Relaxed structures from a DFT study of Ti on As's site in As2Te3 (C2/m)

They can include metastable forms and reference structures, such as a clean host or a free molecule. Learned potentials proposed many of the starting structures, and made any amorphous part.

A periodic cell (As19Te30Ti, charge +1), relaxed in r2SCAN+rVV10 with forces of up to 0.13 eV/Å left:
50
Lattice="-0.8559 0 9.9521 7.3066 -10.0542 0.0239 7.3066 10.0542 0.0239" pbc="T T T"
Te 5.332 -1.998 0.314
Te 5.336 2.004 0.313
Te 5.446 -6.018 0.371
Te 12.757 0.003 0.363
Te 5.451 6.027 0.37
As 2.793 -2.084 1.427
As 10.207 0 1.427
As 2.799 2.094 1.423
As 10.176 -3.985 1.453
As 10.173 3.988 1.458
Te 7.561 -3.991 2.743
Te 7.585 0.003 2.672
Te 7.564 3.995 2.753
Te 7.599 -8.155 3.052
Te 7.599 8.161 3.061
Te 3.704 -4.048 3.341
Te 3.7 4.054 3.341
Te 11.007 -1.997 3.401
Te 3.728 0.004 3.364
Te 11.009 1.999 3.401
As 8.53 -1.977 4.227
As 8.535 1.977 4.232
As 8.547 -5.978 4.305
As 8.553 5.982 4.314
Ti 1.576 0.005 4.71
As 5.107 -1.973 5.627
As 5.108 1.977 5.627
As 5.24 -6.026 5.688
As 12.485 0.006 5.718
As 5.248 6.034 5.691
Te 2.553 -1.976 6.463
Te 2.554 1.985 6.465
Te 10.096 -3.985 6.606
Te 10.088 3.988 6.604
Te 10.062 0.003 6.681
Te 6.294 -8.057 7.143
Te 6.226 -3.943 7.103
Te 6.168 0.001 7.088
Te 6.233 3.946 7.101
Te 6.298 8.068 7.144
As 3.604 -4.136 8.606
As 10.918 -1.956 8.59
As 10.915 1.963 8.594
As 3.613 4.142 8.604
As 3.485 0.002 8.671
Te 8.387 -1.993 9.61
Te 8.386 1.996 9.614
Te 8.387 -5.976 9.665
Te 0.983 0.001 9.687
Te 8.381 5.978 9.671

A periodic cell (As19Te30Ti, charge -1, net moment 2 μB), relaxed in r2SCAN+rVV10 with forces of up to 0.18 eV/Å left:
50
Lattice="-0.8559 0 9.9521 7.3066 -10.0542 0.0239 7.3066 10.0542 0.0239" pbc="T T T"
Te 12.831 0.005 0.341
Te 5.47 -5.972 0.356
Te 5.348 -1.958 0.407
Te 5.348 1.962 0.405
Te 5.471 5.971 0.358
As 10.171 -4.087 1.309
As 10.167 4.094 1.313
As 10.376 -0.002 1.463
As 2.765 -1.913 1.622
As 2.767 1.923 1.62
Te 7.573 -3.939 2.736
Te 7.652 0.002 2.725
Te 7.574 3.945 2.744
Te 7.505 -8.112 3.011
Te 7.504 8.123 3.013
Te 3.664 -4.018 3.403
Te 11.128 -2.012 3.393
Te 11.129 2.011 3.395
Te 3.665 4.023 3.398
Te 3.401 0.005 3.525
As 8.641 -1.981 4.23
As 8.643 1.983 4.234
As 8.493 -5.938 4.265
As 8.493 5.947 4.272
Ti 0.95 0.006 4.976
As 12.364 0.009 5.399
As 5.084 -1.981 5.639
As 5.085 1.983 5.642
As 5.3 -5.965 5.661
As 5.314 5.972 5.67
Te 10.171 -3.999 6.566
Te 2.574 -1.969 6.567
Te 2.575 1.974 6.571
Te 10.157 4.003 6.565
Te 10.006 0 6.708
Te 6.365 -8.188 6.917
Te 6.369 8.201 6.919
Te 6.227 -3.903 7.127
Te 6.143 -0.001 7.084
Te 6.232 3.902 7.129
As 10.96 -1.975 8.516
As 10.951 1.984 8.512
As 3.631 -4.002 8.674
As 3.508 0.001 8.688
As 3.634 4.007 8.67
Te 8.376 -6.015 9.64
Te 8.486 -1.979 9.578
Te 8.483 1.983 9.584
Te 8.372 6.017 9.643
Te 0.983 0.004 9.715

A periodic cell (As19Te30Ti, charge -3), relaxed in r2SCAN+rVV10 with forces of up to 0.10 eV/Å left:
50
Lattice="-0.8559 0 9.9521 7.3066 -10.0542 0.0239 7.3066 10.0542 0.0239" pbc="T T T"
Te 12.745 -0.023 0.304
Te 5.485 -5.977 0.391
Te 5.365 -1.937 0.424
Te 5.33 1.95 0.413
Te 5.439 5.958 0.401
As 10.157 -4.016 1.351
As 10.218 4.015 1.366
As 10.343 0.004 1.518
As 2.79 -1.976 1.612
As 2.745 1.938 1.621
Te 7.505 -3.893 2.738
Te 7.599 0.023 2.815
Te 7.549 3.904 2.75
Te 7.52 -8.181 2.997
Te 7.56 8.131 3.005
Te 11.088 -2.047 3.346
Te 11.119 2.025 3.369
Te 3.578 4.022 3.44
Te 3.651 -4.036 3.453
Te 3.412 -0.006 3.481
As 8.401 -5.912 4.226
As 8.627 -1.997 4.252
As 8.659 2.012 4.268
As 8.471 5.901 4.25
Ti 1.011 0 5.002
As 13.045 -0.059 5.137
As 5.104 -1.951 5.698
As 5.081 1.991 5.686
As 5.487 -5.937 5.803
As 5.377 5.92 5.754
Te 10.175 -4.004 6.515
Te 10.274 3.992 6.51
Te 2.561 -1.955 6.556
Te 2.548 1.942 6.561
Te 9.903 -0.013 6.724
Te 6.471 -8.402 6.941
Te 6.421 8.275 6.947
Te 6.116 0.025 7.123
Te 6.288 -3.845 7.181
Te 6.252 3.882 7.177
As 10.798 -1.876 8.406
As 10.815 1.854 8.382
As 3.459 0.008 8.663
As 3.604 4.012 8.749
As 3.664 -4.014 8.75
Te 8.403 -2.009 9.629
Te 8.441 2.017 9.629
Te 8.334 -6.012 9.651
Te 8.38 5.996 9.659
Te 0.954 -0.023 9.77

A periodic cell (As19Te30Ti, charge -3, net moment 2 μB), relaxed in r2SCAN+rVV10 with forces of up to 0.15 eV/Å left:
50
Lattice="-0.8559 0 9.9521 7.3066 -10.0542 0.0239 7.3066 10.0542 0.0239" pbc="T T T"
Te 5.305 -2.005 0.314
Te 12.695 0.007 0.338
Te 5.312 2.006 0.314
Te 5.427 -6.017 0.443
Te 5.436 6.021 0.447
As 10.194 -3.915 1.445
As 10.143 -0.003 1.371
As 2.778 -2.043 1.453
As 2.785 2.055 1.45
As 10.188 3.915 1.451
Te 7.465 -3.947 2.719
Te 7.463 3.948 2.72
Te 7.484 -0.002 2.752
Te 7.519 -8.157 2.974
Te 7.517 8.165 2.984
Te 3.784 0.003 3.258
Te 3.572 -4.05 3.402
Te 10.982 -1.955 3.399
Te 10.98 1.958 3.399
Te 3.575 4.056 3.404
As 8.392 -5.941 4.224
As 8.496 -1.989 4.239
As 8.494 1.988 4.239
As 8.389 5.944 4.228
Ti 1.494 0.005 4.642
As 5.085 -1.966 5.65
As 13.678 0.015 5.678
As 5.096 1.966 5.652
As 5.3 -6.051 5.792
As 5.319 6.062 5.797
Te 2.559 -1.97 6.519
Te 2.569 1.973 6.517
Te 10.124 -3.969 6.564
Te 10.255 0.003 6.579
Te 10.106 3.977 6.569
Te 6.193 -3.92 7.119
Te 6.171 -0.002 7.084
Te 6.203 3.919 7.12
Te 6.389 -7.979 7.325
Te 6.396 8.004 7.326
As 10.879 -1.839 8.412
As 10.864 1.848 8.413
As 3.46 0.001 8.572
As 3.589 -4.138 8.685
As 3.603 4.144 8.681
Te 8.349 -2.002 9.602
Te 8.34 2 9.605
Te 8.362 -5.937 9.686
Te 0.97 0.006 9.651
Te 8.353 5.942 9.693

A periodic cell (As19Te30Ti, charge -2, net moment 1 μB), relaxed in r2SCAN+rVV10:
50
Lattice="-0.8559 0 9.9521 7.3066 -10.0542 0.0239 7.3066 10.0542 0.0239" pbc="T T T"
Te 5.329 -1.998 0.309
Te 12.677 0.006 0.285
Te 5.331 2.002 0.305
Te 5.481 -6.029 0.399
Te 5.486 6.034 0.397
As 10.264 -3.888 1.448
As 10.125 0.002 1.376
As 2.758 2.042 1.448
As 2.755 -2.037 1.451
As 10.257 3.895 1.451
Te 7.588 -3.962 2.817
Te 7.582 3.969 2.818
Te 7.56 -0.002 2.853
Te 7.62 -8.112 3.035
Te 7.619 8.112 3.043
Te 3.814 0.004 3.337
Te 3.743 -4.036 3.41
Te 11.093 -1.957 3.359
Te 11.082 1.962 3.365
Te 3.743 4.038 3.413
As 8.594 -5.925 4.323
As 8.638 -2.007 4.302
As 8.625 2.009 4.299
As 8.597 5.924 4.329
Ti 1.515 0 4.718
As 13.592 0.013 5.512
As 5.109 -6.034 5.643
As 4.943 -1.972 5.59
As 4.94 1.976 5.585
As 5.109 6.041 5.639
Te 9.962 -3.974 6.579
Te 2.467 -1.981 6.583
Te 10.056 0.004 6.626
Te 2.466 1.984 6.584
Te 9.96 3.98 6.579
Te 6.124 -3.974 7.025
Te 6.123 3.981 7.021
Te 6.053 0.002 7.054
Te 6.248 -8.003 7.194
Te 6.249 8.021 7.186
As 10.832 -1.837 8.385
As 10.827 1.845 8.388
As 3.508 0.001 8.578
As 3.625 -4.101 8.705
As 3.627 4.107 8.706
Te 8.378 -5.968 9.717
Te 8.33 -2.029 9.653
Te 0.978 0.001 9.706
Te 8.325 2.031 9.655
Te 8.376 5.972 9.715

A periodic cell (As19Te30Ti, net moment 1 μB), relaxed in r2SCAN+rVV10 with forces of up to 0.14 eV/Å left:
50
Lattice="-0.8559 0 9.9521 7.3066 -10.0542 0.0239 7.3066 10.0542 0.0239" pbc="T T T"
Te 5.33 -1.987 0.34
Te 5.334 1.996 0.34
Te 5.457 -6.017 0.388
Te 12.772 0.003 0.393
Te 5.461 6.025 0.389
As 10.193 -4.036 1.435
As 10.239 0.002 1.442
As 10.189 4.041 1.439
As 2.806 -2.002 1.483
As 2.811 2.014 1.478
Te 7.531 -3.971 2.705
Te 7.569 0.004 2.684
Te 7.53 3.975 2.711
Te 7.53 -8.142 3.027
Te 7.528 8.149 3.031
Te 3.637 -4.033 3.389
Te 11.009 -2.014 3.406
Te 3.638 0.005 3.39
Te 11.009 2.018 3.407
Te 3.636 4.037 3.389
As 8.527 -1.981 4.21
As 8.529 1.984 4.213
As 8.452 -5.953 4.251
As 8.454 5.958 4.253
Ti 1.389 0.006 4.717
As 5.297 -6.007 5.715
As 5.167 -1.969 5.673
As 12.495 0.007 5.71
As 5.167 1.975 5.672
As 5.3 6.016 5.715
Te 2.632 -1.973 6.499
Te 2.632 1.985 6.497
Te 10.147 -3.985 6.601
Te 10.143 3.989 6.599
Te 10.075 0.002 6.68
Te 6.334 -8.077 7.133
Te 6.212 0.003 7.141
Te 6.246 3.93 7.149
Te 6.335 8.088 7.131
Te 6.243 -3.925 7.152
As 3.599 -4.094 8.627
As 10.931 -1.976 8.603
As 3.504 0.004 8.595
As 10.93 1.985 8.604
As 3.606 4.102 8.626
Te 8.416 -1.994 9.621
Te 8.415 1.997 9.622
Te 8.382 -5.999 9.661
Te 1.009 0.002 9.655
Te 8.378 6.003 9.664

A periodic cell (As19Te30Ti, charge +1), relaxed in r2SCAN+rVV10 with forces of up to 0.27 eV/Å left:
50
Lattice="-0.8559 0 9.9521 7.3066 -10.0542 0.0239 7.3066 10.0542 0.0239" pbc="T T T"
Te 5.46 -1.97 0.249
Te 5.462 1.972 0.247
Te 5.402 -6.088 0.367
Te 5.404 6.09 0.365
Te 12.699 -0.001 0.466
As 10.14 -3.92 1.375
As 10.136 3.924 1.373
As 3.022 -2.076 1.471
As 10.181 0 1.475
As 3.022 2.079 1.465
Te 7.355 -0.004 2.628
Te 7.434 -4.067 2.7
Te 7.432 4.062 2.702
Te 7.593 -8.027 2.884
Te 7.593 8.025 2.882
Te 3.749 -4.043 3.433
Te 3.782 -0.005 3.433
Te 3.752 4.037 3.434
Te 10.839 -2.014 3.467
Te 10.837 2.01 3.464
As 8.315 -2.011 4.154
As 8.314 2.004 4.154
As 1.306 -0.001 4.321
As 8.581 -6.043 4.362
As 8.578 6.041 4.361
As 5.053 -2.106 5.564
As 5.06 2.102 5.566
As 5.312 -6.076 5.759
As 12.649 0.005 5.791
As 5.31 6.077 5.753
Te 10.136 -3.971 6.649
Te 10.176 -0.001 6.614
Te 10.139 3.971 6.65
Te 2.662 -2.004 6.658
Te 2.667 2.004 6.652
Te 6.248 -3.997 7.123
Te 5.981 -0.005 7.097
Te 6.252 3.997 7.117
Te 6.316 -8.058 7.303
Te 6.314 8.061 7.291
Ti 3.528 0.001 8.5
As 3.595 -4.175 8.552
As 10.941 -1.929 8.595
As 10.94 1.931 8.6
As 3.602 4.178 8.55
Te 8.395 -1.972 9.609
Te 8.393 1.965 9.61
Te 8.411 -6.015 9.673
Te 1.183 -0.004 9.713
Te 8.405 6.011 9.672

A periodic cell (As19Te30Ti, charge -1), relaxed in r2SCAN+rVV10:
50
Lattice="-0.8559 0 9.9521 7.3066 -10.0542 0.0239 7.3066 10.0542 0.0239" pbc="T T T"
Te 5.502 1.853 0.161
Te 5.495 -2.075 0.301
Te 5.315 -6.144 0.449
Te 5.341 6.074 0.368
Te 12.588 -0.017 0.464
As 10.113 -4.059 1.404
As 2.994 -2.032 1.355
As 3.078 1.873 1.378
As 10.059 -0.008 1.463
As 10.092 4.027 1.486
Te 7.348 4.073 2.625
Te 7.316 -0.031 2.7
Te 7.52 8.065 2.749
Te 7.582 -8.077 2.757
Te 7.4 -4.12 2.75
Te 3.752 4.075 3.343
Te 3.644 -4.083 3.359
Te 10.793 -2.003 3.422
Te 3.752 -0.071 3.401
Te 10.783 2.018 3.442
As 8.268 2.045 4.132
As 8.308 -2.06 4.217
As 1.273 -0.032 4.229
As 8.469 6.066 4.224
As 8.586 -6.109 4.265
As 5.332 2.433 5.576
As 5.21 6.203 5.724
As 5.414 -6.113 5.848
As 12.62 0.014 5.796
As 5.252 -1.971 6.319
Te 2.629 -2.047 6.613
Te 10.123 0.012 6.569
Te 2.932 1.929 6.585
Te 10.19 3.97 6.616
Te 10.048 -4.01 6.654
Te 6.352 0.447 7.017
Te 6.334 4.262 7.161
Te 6.324 -8.144 7.323
Te 6.248 8.09 7.292
Te 6.332 -4.259 7.477
Ti 3.952 -0.264 8.202
As 10.814 -1.967 8.611
As 10.784 1.915 8.595
As 3.605 4.063 8.553
As 3.628 -4.267 8.653
Te 1.449 -0.034 9.509
Te 8.427 -6.135 9.64
Te 8.313 -2.009 9.614
Te 8.286 1.986 9.583
Te 8.36 5.995 9.635

A periodic cell (As19Te30Ti, charge -1, atomic moments summing to 1.3 μB), relaxed in r2SCAN+rVV10:
50
Lattice="-0.8559 0 9.9521 7.3066 -10.0542 0.0239 7.3066 10.0542 0.0239" pbc="T T T"
Te 5.437 -2.01 0.307
Te 5.473 1.934 0.274
Te 5.352 -6.106 0.417
Te 5.379 6.054 0.353
Te 12.63 0.006 0.473
As 10.131 -4.02 1.368
As 2.902 -2.023 1.38
As 10.104 0.006 1.449
As 10.104 4.01 1.441
As 3.007 1.951 1.456
Te 7.423 -4.118 2.72
Te 7.315 -0.041 2.654
Te 7.364 4.074 2.651
Te 7.583 -8.03 2.821
Te 7.493 8.054 2.772
Te 3.624 -4.103 3.356
Te 10.825 -2.014 3.42
Te 3.691 -0.053 3.413
Te 10.767 2.009 3.444
Te 3.755 4.049 3.394
As 8.249 2.012 4.126
As 8.321 -2.06 4.151
As 1.211 -0.022 4.246
As 8.464 6.034 4.235
As 8.593 -6.058 4.314
As 5.263 2.193 5.557
As 5.417 -6.085 5.841
As 5.311 -2.121 5.827
As 12.669 0.015 5.828
As 5.326 6.116 5.777
Te 10.153 -3.999 6.641
Te 10.176 0.001 6.587
Te 2.844 1.958 6.603
Te 10.22 3.983 6.614
Te 2.79 -2.039 6.652
Te 6.205 0.063 7.077
Te 6.341 4.042 7.142
Te 6.352 -8.093 7.337
Te 6.366 -4.069 7.332
Te 6.318 8.069 7.3
Ti 3.706 -0.047 8.416
As 3.639 -4.162 8.643
As 10.885 -1.952 8.614
As 10.836 1.956 8.588
As 3.622 4.082 8.551
Te 8.415 -6.084 9.627
Te 8.347 -2.01 9.614
Te 1.225 0.005 9.638
Te 8.324 1.975 9.562
Te 8.383 6.017 9.608

A periodic cell (As19Te30Ti, charge -3, atomic moments summing to 1.3 μB), relaxed in r2SCAN+rVV10:
50
Lattice="-0.8559 0 9.9521 7.3066 -10.0542 0.0239 7.3066 10.0542 0.0239" pbc="T T T"
Te 5.523 1.857 0.188
Te 5.501 -2.067 0.307
Te 5.327 -6.104 0.414
Te 5.353 6.099 0.352
Te 12.561 -0.015 0.471
As 2.98 -2.026 1.343
As 10.13 -4.082 1.366
As 3.075 1.86 1.375
As 9.996 -0.003 1.451
As 10.109 4.054 1.501
Te 7.342 4.183 2.595
Te 7.581 -8.066 2.732
Te 7.386 -4.176 2.729
Te 7.283 -0.036 2.732
Te 7.506 8.095 2.78
Te 3.753 4.086 3.345
Te 3.664 -4.059 3.396
Te 10.734 -2.006 3.402
Te 3.75 -0.067 3.398
Te 10.727 2.028 3.458
As 8.173 2.12 4.078
As 8.566 -6.118 4.232
As 8.251 -2.115 4.194
As 1.263 -0.008 4.224
As 8.477 6.088 4.224
As 5.46 2.338 5.555
As 5.168 6.195 5.712
As 5.393 -6.086 5.83
As 12.62 0.015 5.819
As 5.157 -1.815 6.305
Te 2.53 -2.054 6.597
Te 10.115 0.028 6.554
Te 3.019 1.917 6.573
Te 10.177 3.98 6.614
Te 10.025 -4.019 6.655
Te 6.535 0.498 7.111
Te 6.361 4.261 7.102
Te 6.336 -8.117 7.306
Te 6.211 8.07 7.312
Te 6.31 -4.156 7.368
Ti 4 -0.257 8.187
As 3.631 -4.208 8.621
As 10.775 -1.96 8.587
As 10.789 1.946 8.618
As 3.657 3.996 8.555
Te 1.463 -0.027 9.505
Te 8.444 -6.161 9.586
Te 8.26 -2.014 9.611
Te 8.287 2.069 9.597
Te 8.365 6.028 9.63

A periodic cell (As19Te30Ti, charge -2, atomic moments summing to 0.8 μB), relaxed in r2SCAN+rVV10 with forces of up to 0.10 eV/Å left:
50
Lattice="-0.8559 0 9.9521 7.3066 -10.0542 0.0239 7.3066 10.0542 0.0239" pbc="T T T"
Te 5.492 1.851 0.199
Te 5.484 -2.051 0.31
Te 5.317 -6.127 0.44
Te 5.345 6.073 0.374
Te 12.593 -0.02 0.481
As 10.114 -4.073 1.395
As 2.958 -2.03 1.353
As 3.047 1.873 1.403
As 10.057 -0.008 1.467
As 10.093 4.044 1.474
Te 7.351 4.095 2.629
Te 7.396 -4.14 2.739
Te 7.308 -0.025 2.725
Te 7.579 -8.053 2.764
Te 7.5 8.069 2.773
Te 3.75 4.081 3.342
Te 3.646 -4.1 3.357
Te 10.776 -2.006 3.423
Te 3.734 -0.069 3.41
Te 10.776 2.02 3.439
As 8.256 2.072 4.126
As 8.288 -2.07 4.201
As 1.25 -0.026 4.221
As 8.475 6.058 4.219
As 8.582 -6.09 4.261
As 5.374 2.38 5.555
As 5.23 6.189 5.743
As 12.624 0.009 5.807
As 5.428 -6.127 5.859
As 5.256 -1.97 6.244
Te 2.643 -2.063 6.594
Te 10.123 0.014 6.57
Te 2.955 1.94 6.576
Te 10.21 3.971 6.62
Te 10.067 -4.013 6.654
Te 6.374 0.411 7.036
Te 6.361 4.222 7.141
Te 6.345 -8.161 7.331
Te 6.266 8.081 7.294
Te 6.324 -4.216 7.438
Ti 3.927 -0.231 8.227
As 10.811 -1.976 8.625
As 10.788 1.921 8.599
As 3.627 4.027 8.557
As 3.645 -4.226 8.652
Te 1.405 -0.028 9.532
Te 8.432 -6.143 9.62
Te 8.304 -2.015 9.617
Te 8.287 1.993 9.565
Te 8.363 6.013 9.63

A periodic cell (As19Te30Ti, charge -2, atomic moments summing to 2 μB), relaxed in r2SCAN+rVV10:
50
Lattice="-0.8559 0 9.9521 7.3066 -10.0542 0.0239 7.3066 10.0542 0.0239" pbc="T T T"
Te 5.481 1.859 0.226
Te 5.483 -2.062 0.32
Te 5.39 6.055 0.346
Te 5.36 -6.104 0.404
Te 12.613 -0.008 0.449
As 10.169 -4.077 1.388
As 2.94 -2.024 1.37
As 10.064 -0.023 1.419
As 3.02 1.895 1.399
As 10.131 4.022 1.502
Te 7.377 4.092 2.622
Te 7.429 -4.149 2.747
Te 7.321 -0.067 2.709
Te 7.57 -8.049 2.783
Te 7.497 8.066 2.759
Te 3.643 -4.076 3.403
Te 10.818 -2.018 3.396
Te 3.722 -0.076 3.407
Te 10.786 1.996 3.448
Te 3.772 4.047 3.372
As 8.249 2.028 4.106
As 8.337 -2.098 4.195
As 1.234 -0.028 4.218
As 8.457 6.045 4.209
As 8.594 -6.093 4.266
As 5.463 2.195 5.644
As 5.209 6.113 5.722
As 5.337 -6.022 5.803
As 12.637 0.037 5.811
As 5.043 -1.814 6.107
Te 10.146 0.01 6.573
Te 2.994 1.896 6.583
Te 10.16 3.979 6.633
Te 10.065 -4.023 6.655
Te 2.491 -2.104 6.694
Te 6.509 0.303 7.244
Te 6.368 4.171 7.154
Te 6.332 -8.05 7.283
Te 6.257 -3.977 7.282
Te 6.233 8.055 7.28
Ti 3.887 -0.234 8.243
As 3.618 -4.18 8.65
As 10.832 -1.974 8.579
As 10.825 1.964 8.598
As 3.666 3.994 8.578
Te 8.445 -6.131 9.605
Te 8.31 -2.041 9.62
Te 1.376 -0.02 9.563
Te 8.305 2.035 9.59
Te 8.366 6.012 9.653

A periodic cell (As19Te30Ti, atomic moments summing to 0.8 μB), relaxed in r2SCAN+rVV10 with forces of up to 0.12 eV/Å left:
50
Lattice="-0.8559 0 9.9521 7.3066 -10.0542 0.0239 7.3066 10.0542 0.0239" pbc="T T T"
Te 5.477 -1.987 0.298
Te 5.464 1.992 0.307
Te 5.372 -6.091 0.372
Te 12.671 0.001 0.449
Te 5.373 6.091 0.372
As 10.125 -3.961 1.396
As 2.98 -2.007 1.45
As 10.127 3.977 1.396
As 10.161 0.007 1.452
As 2.967 2.001 1.463
Te 7.348 0.008 2.629
Te 7.402 -4.087 2.687
Te 7.401 4.082 2.689
Te 7.564 -8.048 2.847
Te 7.574 8.041 2.84
Te 3.713 -4.063 3.417
Te 10.808 -1.995 3.448
Te 3.754 0 3.435
Te 10.824 2.001 3.438
Te 3.723 4.06 3.434
As 8.291 -2.022 4.136
As 8.308 2.025 4.135
As 8.551 -6.036 4.312
As 1.276 -0.004 4.297
As 8.548 6.034 4.313
As 5.224 -2.152 5.618
As 5.174 2.125 5.639
As 5.311 -6.083 5.782
As 12.614 0 5.796
As 5.298 6.063 5.774
Te 10.13 -3.98 6.642
Te 10.131 0 6.596
Te 10.14 3.982 6.64
Te 2.797 -1.979 6.653
Te 2.745 1.993 6.661
Te 6.109 -0.016 7.095
Te 6.307 -4.043 7.199
Te 6.293 4.023 7.194
Te 6.303 -8.082 7.296
Te 6.302 8.071 7.279
Ti 3.659 0.014 8.467
As 3.621 -4.113 8.595
As 10.89 -1.957 8.572
As 10.881 1.952 8.576
As 3.612 4.121 8.605
Te 8.361 -1.996 9.599
Te 8.351 1.993 9.597
Te 8.4 -6.047 9.67
Te 1.199 0.002 9.687
Te 8.406 6.051 9.653

A periodic cell (As19Te30Ti, charge +1), relaxed in r2SCAN+rVV10 with forces of up to 0.14 eV/Å left:
50
Lattice="-0.8559 0 9.9521 7.3066 -10.0542 0.0239 7.3066 10.0542 0.0239" pbc="T T T"
Te 5.464 -1.954 0.224
Te 5.38 -6.093 0.332
Te 5.454 2.004 0.259
Te 12.664 -0.033 0.445
Te 5.372 6.091 0.378
As 10.102 3.865 1.297
As 10.119 -3.979 1.392
As 2.973 2.087 1.385
As 3.04 -1.994 1.475
As 10.145 -0.054 1.457
Te 7.368 -4.062 2.646
Te 7.335 0.018 2.6
Te 7.449 4.093 2.723
Te 7.53 -8.047 2.799
Te 7.612 8.023 2.872
Te 3.645 4.055 3.343
Te 3.751 0.048 3.409
Te 10.837 1.991 3.44
Te 3.813 -4.028 3.491
Te 10.774 -2.037 3.45
As 8.25 -2.011 4.126
As 8.318 2.01 4.145
As 8.486 -6.052 4.274
As 1.272 0.027 4.285
As 8.6 6.064 4.391
As 4.95 -2.251 5.382
As 5.245 -6.129 5.719
As 5.209 2.086 5.74
As 12.644 -0.027 5.772
As 5.354 6.058 5.776
Te 10.162 -3.99 6.603
Te 2.654 -1.985 6.636
Te 10.166 -0.02 6.593
Te 2.725 2.01 6.653
Te 10.082 3.958 6.658
Te 6.215 -4.032 7.006
Te 6.051 -0.015 7.104
Te 6.282 -8.089 7.28
Te 6.3 4.046 7.252
Te 6.306 8.057 7.31
Ti 3.615 0.029 8.445
As 3.572 -4.173 8.536
As 10.884 -1.962 8.58
As 10.927 1.901 8.573
As 3.598 4.181 8.566
Te 8.378 -6.012 9.604
Te 8.348 -1.985 9.58
Te 8.359 1.946 9.587
Te 1.222 -0.051 9.661
Te 8.4 6.031 9.685

A periodic cell (As19Te30Ti, charge -2, atomic moments summing to 0.8 μB), relaxed in r2SCAN+rVV10:
50
Lattice="-0.8559 0 9.9521 7.3066 -10.0542 0.0239 7.3066 10.0542 0.0239" pbc="T T T"
Te 5.5 1.855 0.158
Te 5.524 -2.038 0.289
Te 5.382 6.045 0.343
Te 5.404 -6.096 0.408
Te 12.688 -0.045 0.451
As 2.993 -2.042 1.323
As 10.147 -4.068 1.368
As 10.161 -0.001 1.445
As 3.07 1.851 1.374
As 10.19 4.059 1.484
Te 7.445 4.068 2.634
Te 7.437 -4.105 2.714
Te 7.409 0.01 2.676
Te 7.6 -8.068 2.757
Te 7.552 8.048 2.8
Te 3.778 4.069 3.316
Te 3.727 -4.083 3.368
Te 10.845 -2.007 3.419
Te 3.801 -0.069 3.364
Te 10.904 2.013 3.421
As 8.385 2.053 4.125
As 8.605 -6.096 4.234
As 8.353 -2.038 4.184
As 1.327 -0.044 4.24
As 8.562 6.047 4.247
As 5.325 2.351 5.468
As 5.206 6.19 5.683
As 12.687 0.011 5.815
As 5.493 -6.091 5.85
As 5.201 -1.827 6.28
Te 2.582 -2.047 6.52
Te 10.063 -3.997 6.638
Te 10.188 0.021 6.574
Te 2.934 1.925 6.554
Te 10.272 3.961 6.619
Te 6.445 0.548 7.065
Te 6.325 4.19 7.056
Te 6.405 -8.14 7.329
Te 6.281 8.038 7.28
Te 6.352 -4.152 7.409
Ti 3.967 -0.249 8.182
As 3.632 4.02 8.525
As 3.713 -4.209 8.632
As 10.867 -1.989 8.6
As 10.869 1.929 8.585
Te 1.435 -0.051 9.503
Te 8.434 -6.122 9.604
Te 8.357 -2 9.617
Te 8.373 1.996 9.573
Te 8.422 5.98 9.622
